First-principles data

| compound | symmetry | case | method | remark | result | experimental value |
|---|---|---|---|---|---|---|
| orthorhombic InVO4 | Pnc2, #30 | - | WC | doubtful: it includes the strain energy of another functional's geometry | relative total energy (Cmcm phase taken as zero) 21.07 meV/atom | - |
| rhombohedral BiGa3Te6 | R3m, #160 | - | r²SCAN+rVV10 | - | crystal density 6.850 g/cm³; average nearest-neighbor distance ⟨d_NN⟩ 2.844 Å; lattice constant a 4.106 Å; unit-cell edge length c 58.96 Å; mean distance d_avg of the 6 nearest atoms from the Ga site 2.868 Å | - |
| rhombohedral GeTe | - | +3% uniaxial strain along [11-20] | HSE06 | - | theoretical electronic band gap 0.6 eV | unstrained GeTe (distorted rock salt, R3m): band gap = 0.6 eV |
| AuCd-type MoIr | - | -1% uniaxial strain along [001] | PBEsol | - | cell volume per atom 14 Å^3/atom | unstrained MoIr (Pmma): volume = 14.64 Å³/atom (diffraction) |
| cubic TaNiSi | F-43m, #216 | - | r²SCAN | - | density of electronic states g(E) within roughly 0.2 eV on either side of the Fermi level 0.703 states/eV per atom; average v_F 3.954 10⁵ m/s; orientationally averaged unscreened plasma frequency 4.735 eV; direction-averaged ρλ 9.473 10⁻¹⁶ Ω m² | - |
| SiGe | Cm | - | r²SCAN | without LO-TO splitting | highest-frequency Γ mode without LO–TO splitting 484 cm^-1 | Si0.5Ge0.5 (diamond-type random alloy, Fd-3m): highest zone-centre phonon = 490 cm⁻¹ (film, 300 K, Raman scattering) |
| hexagonal HfZrCGe | P-6m2, #187 | - | HSE06 | - | formation energy -0.9 eV atom⁻¹ | - |
| triclinic ordered MoSe1.25S0.25Te0.5 | P1, #1 | - | HSE06+D3(BJ) | - | cell volume per atom 20 Å^3/atom | - |
| monoclinic ordered YHf0.5Zr0.5NO2 | C2, #5 | - | r²SCAN | - | mean distance d_avg of the 5 nearest atoms from the Y site 2.333 Å | - |
| triclinic Cd2SnPbGe2P2As2 | P1, #1 | - | r²SCAN | - | lattice constant a 6.379 Å; b-axis lattice constant 6.551 Å; unit-cell edge length c 6.651 Å; crystal density 6.144 g/cm³; average nearest-neighbor distance ⟨d_NN⟩ 2.524 Å; smallest first-neighbour distance of phosphorus 2.422 Å | - |
| orthorhombic BaScLiSSe2 | Cmcm, #63 | - | PBEsol | - | cell volume per atom 23 Å^3/atom | - |
| rhombohedral Li4SrP2 | R-3m, #166 | - | r²SCAN | - | formation energy -1.0 eV atom⁻¹ | - |
| K2GeH6 | Fm-3m | - | HSE06 | without LO-TO splitting | highest-frequency Γ mode without LO–TO splitting 1715 cm^-1 | - |
| trigonal ordered Hg0.375Zn0.625S0.625Se0.375 | P3m1, #156 | -2.4% biaxial strain in the (0001) plane | r²SCAN | - | cell volume per atom 22 Å^3/atom | - |
| hexagonal TiGe2C3 | P6_3mc, #186 | - | PBEsol+DMFT | - | maximum PM-phase persistent d-shell moment 0.000 μB; highest instantaneous on-site magnetic moment of the d electrons 1.453 μB | - |
| NbNiSn | F-43m | at 1.5 GPa | MACE-MPA-0 (machine-learned potential) | - | lowest ω_opt(Γ) (< 0 if imaginary) 199.2 cm^-1 | - |
| hexagonal Zn3SeTe2 | P6_3mc, #186 | - | r²SCAN+D4 | - | cell volume per atom 26 Å^3/atom | - |
| hexagonal ScZrSnC | P-6m2, #187 | - | PET-OMAD-S (machine-learned potential) | - | elastic stiffness constant C44 63.67 GPa; Poisson's ratio (Hill) 0.235; polycrystalline longitudinal sound velocity 5.547 km s⁻¹; S-wave velocity of the polycrystalline material 3.266 km s⁻¹; elastic Debye temperature θ_D 413.7 K | - |
| rhombohedral CS14 | R-3m, #166 | at 4.5 GPa | BEEF-vdW | without LO-TO splitting | highest-frequency Γ mode without LO–TO splitting 1521 cm^-1 | - |
| tetragonal KCdCl2Br | P4/mmm, #123 | - | HSE06 | - | lattice constant a 5.206 Å; unit-cell edge length c 5.540 Å; crystal density 3.344 g/cm³; average nearest-neighbor distance ⟨d_NN⟩ 2.852 Å; mean separation ⟨d⟩ between potassium and its 12 closest neighbors 3.761 Å | - |
| CaMg5Se6 | C2/m | - | TASK | - | theoretical lowest direct band-gap energy E_dir 4.795 eV | - |
| Ca2AuO2I | R-3m | - | PET-MAD-S 1.6 (machine-learned potential) | - | elastic stiffness constant C44 16.01 GPa; Poisson's ratio (Hill) 0.318; polycrystalline longitudinal sound velocity 3.986 km s⁻¹; S-wave velocity of the polycrystalline material 2.059 km s⁻¹; elastic Debye temperature θ_D 246.7 K | - |
| Ni3Sn-type Ni3In | - | +3% biaxial strain in the (11-20) plane | WC | - | magnetic moment per atom 0.1 Bohr magnetons per atom | - |
| orthorhombic ordered InP0.8Sb0.2 | Imm2, #44 | -1.2% biaxial strain in the (100) plane | OFR2 | - | cell volume per atom 27 Å^3/atom | - |